Computed values

Task: estimate the r2SCAN+rVV10 result for ZnMoO4 (P2/c) (remark: without LO-TO splitting).
Answer: maximum zone-center phonon frequency (no LO-TO splitting) 883 cm-1
When ZnMoO4 (P2/c) is measured, the highest zone-centre phonon is 878 cm⁻¹ (powder, FT-Raman).